Computed values

* B1 Cl2 N1 Sr1 [R3m]: r²SCAN+rVV10 density 2.83 g/cm³, energy above competing phases 47 meV/atom, cohesive energy 5.41 eV/atom
* B1 Be1 Mo1 Ta1 [Amm2]: r2SCAN meta-GGA formation energy -0.59 eV/atom
* Si: the Si(001) surface with 1 Ge and 3 H added, structure cc22c5: our DFT code (PBEsol) energy from the start 0.29 eV
* H in vacancy-containing W (c<sub>vac</sub> = 8 ppm, T = 500 °C): PBE with harmonic solubility and trapping log10 of the apparent Sieverts' constant in mol/(m³ Pa^½) -3.02
* Ca1 S3 Sn1 [C2/c], (1 1 0) surface plane: r²SCAN+rVV10 surface energy 0.50 J/m2
* In4 Ir4 Sc1 [R-3m]: r2SCAN meta-GGA volume 18.2 Å³/atom
* La1 Ta5 W3 Zr1 [P4/nmm], (0 0 1) surface plane: r2SCAN meta-GGA work function 2.93 eV
* Al1 La2 O6 Sc1 [R-3]: r2SCAN meta-GGA volume 12.1 Å³/atom
* Ir1 Sb1 Sm1 [Pnma]: r2SCAN meta-GGA volume 21.9 Å³/atom
* calcium in a 400 nm film of Ga<sub>20</sub>In<sub>16</sub>N<sub>36</sub> with a doping density of 3×10^16 cm^-3: HSE06 with charge correction, band edges from PBE+U corrected to HSE06 level above the valence edge 0.4818 eV
* ScNbO4 [I41/a]: r²SCAN, of the electrons alone, at long wavelengths refractive index 2.307, birefringence 0.121
* Cu1 K1 La2 Te4 [P2/m]: r2SCAN meta-GGA volume 35.1 Å³/atom
* 1.5 × 10¹⁶ cm⁻³ doped, 1.4 µm thick InP layer: PBE phonon scattering with HSE06-matched bands in an energy-diffusion equation electrons' drift velocity at breakdown 0.551 10⁷ cm/s
* BaPd2As2 [I4/mmm], (118) surface: r2SCAN meta-GGA work function 3.47 eV
* ZnZrTa2O8 [P2]: r2SCAN meta-GGA volume 11.7 Å³/atom
* Cu1 Ga1 La2 Si1 [Imm2]: r2SCAN meta-GGA formation energy -0.52 eV/atom
* Cd2 F6 Hg1 [Immm]: r²SCAN+rVV10 density 7.51 g/cm³, energy above competing phases 2 meV/atom, cohesive energy 3.20 eV/atom
* H1 I2 Sr2 [R3m]: rev-vdW-DF2 formation energy -1.09 eV/atom
* Ni7CuSb2 [C2/m]: r2SCAN meta-GGA volume 12.2 Å³/atom
* 4H-SiC crystal grown at 2150 °C (anion share 1) with Al incorporated at 10^18.35 cm⁻³: VASP (PBEsol with hybrid band edges) log10 of the holes per cm³ 16.12, acceptor level 0.354 eV, log10 of the compensating charge per cm³ 14.98, supersaturation -1.50 eV
* InNbTeO5(TeO3) [Pca21]: r2SCAN meta-GGA density 6.10 g/cm³, energy above competing phases -7 meV/atom, cohesive energy 4.80 eV/atom
* Be-doped GaP (10^19 cm⁻³) grown at 1000 °C with an anion share of 0.58: HSE (33% exact exchange) with charged-cell correction acceptor level 0.0392 eV
* GaIn3Sb4 at −2% strain: HSE with spin-orbit coupling, exact exchange interpolated by composition height of the lowest X or L valley 0.173 eV
* Ca2 Cl1 P1 [C2/c]: HSE06 hybrid DFT calculated band gap 2.19 eV
* Ga1 Y1 [Pm-3m]: r2SCAN meta-GGA volume 22.7 Å³/atom [expt.: Ga1 Y1 (Cmcm): volume = 23.79 Å³/atom (diffraction)]
* Br2 Cs1 In1 [Cmcm]: r²SCAN+rVV10 volume 38.7 Å³/atom
* kyanite (Al<sub>2</sub>SiO<sub>5</sub>): r2SCAN meta-GGA density 3.67 g/cm³, energy above competing phases -6 meV/atom, cohesive energy 6.46 eV/atom [expt.: density = 3.68 g/cm³ (kyanite, mean specific gravity of gem material)]
* Al2O3: α-Al2O3 with 1 O and 4 H added, in charge state +2, structure 4dca7e: our DFT code (PBEsol) energy from the start -2.28 eV
* CaHf4C3Bi2 [P-3m1]: r²SCAN+rVV10 (remark: the magnetic order is undecided) largest atomic moment 0.39 μB, magnetisation 0.06 T, size of the spin polarisation at Fermi level 15 %, lead of parallel spins over the best other order 1.5 meV per magnetic atom
* Ni1 Pd6 V1 [Pm]: r2SCAN meta-GGA magnetic moment 0.04 μB/atom
* B-doped diamond (C) with N_B = 10^20.15 cm⁻³ and T<sub>growth</sub> = 1700 °C: our DFT code (r²SCAN) (remark: in holes, at the solubility limit) log10 of the doping limit per cm³ 20.28
* Σ5(210) symmetric tilt grain boundary of Fe doped with Sn: spin-polarised PBE segregation energy -0.795 eV per solute, segregation energy of the least bound solute -0.795 eV, boundary expansion 1.43 Å